First-principles data

SrCu3Si (space group P4/nmm), compare: elements / LDA / V0 (LDA): 16.47 A^3/atom / E_form calculated within the LDA: -0.207 eV per atom
TaVH3 (space group P4/nmm), compare: mixture / LDA / V0 (LDA): 7.56 A^3/atom / E_form calculated within the LDA: -0.355 eV per atom
CoNiBe2 (space group Fm-3m), compare: elements / LDA / V0 (LDA): 8.20 A^3/atom / E_form calculated within the LDA: -0.468 eV per atom
Na2Sn2O3 (space group I213), compare: mixture / LDA / V0 (LDA): 15.36 A^3/atom / E_form calculated within the LDA: -1.594 eV per atom
LiBF4 (space group I41/amd), compare: structure / LDA / V0 (LDA): 8.86 A^3/atom / E_form calculated within the LDA: -3.153 eV per atom [measured: LiBF4 (P3121): volume = 12.67 Å³/atom (200 K, diffraction), formation enthalpy = -1838.4 kJ/mol, or -3.1756 eV/atom (298 K)]
KNaCl2 (space group Imma), compare: mixture / LDA / V0 (LDA): 24.49 A^3/atom / E_form calculated within the LDA: -2.024 eV per atom